Calculated properties

With DFT-PBE, we obtain for hexagonal Cd9Fe3Si in P6_3/mmc, #194 a volume of 18.5 Å^3/atom.
With DFT (LDA), we obtain for tetragonal lead titanate in P4mm, #99 a volume of 12.1 Å^3/atom. When it is measured, the volume is 12.63 Å³/atom (diffraction).
With PET-OMAD-S (machine-learned potential), we obtain for B20 CoGe in P213 a volume of 11.9 Å^3/atom.
With PET-MAD-S 1.6 (machine-learned potential), we obtain for hexagonal tungsten triselenide (WSe3) in P6/mmm, #191 a volume of 31.2 Å^3/atom.
With MACE-MPA-0 (machine-learned potential), we obtain for Fe3PtB4 in Imm2 (remark: doubtful: it relaxed to a cell whose proportions differ from the given one's by over 8%) a volume of 8.7 Å^3/atom.
With optB88-vdW, we obtain for ReSSe in R3m a volume of 19.4 Å^3/atom.
With DFT-PBE, we obtain for rhombohedral InBP2 in R3m, #160 (under biaxial strain of -1.2% in the (0001) plane) a volume of 18.2 Å^3/atom.
Calculations on cubic vanadium carbide with SCAN yield a volume of 8.9 Å^3/atom. Experiment gives it a volume of 9.14 Å³/atom (diffraction).
Calculations on monoclinic PtSnS4 in P2/m, #10 (under biaxial strain of +2% in the (001) plane) with PBE+D3(BJ) yield a volume of 20.7 Å^3/atom.
With PET-OMat-S (machine-learned potential), we obtain for hexagonal Ge3Si in P6_3mc, #186 a volume of 22.9 Å^3/atom.
With rev-vdW-DF2, we obtain for hexagonal Si2CGe in P-6m2, #187 a volume of 20.5 Å^3/atom.
Calculations on orthorhombic AlTaB4 in Pmmm, #47 with DFT-PBE yield a volume of 8.9 Å^3/atom.
Calculations on beta-titanium (at 6 gigapascals) with GFN1-xTB (tight binding) yield a volume of 17.1 Å^3/atom. In the lab, Ti (Im-3m) at ambient pressure shows a volume of 17.68 Å³/atom (298 K, diffraction).
With DFT (LDA), we obtain for Hf3Si3N8 in Imm2 (at 8 GPa) a volume of 10.5 Å^3/atom.
With DFT-PBEsol, we obtain for CuInSn2P4 in I-4 (-1.2% uniaxial strain along [001]) a volume of 23.0 Å^3/atom.
With DFT-PBEsol, we obtain for Gd2Au2GaAs in P-6m2 a volume of 21.1 Å^3/atom.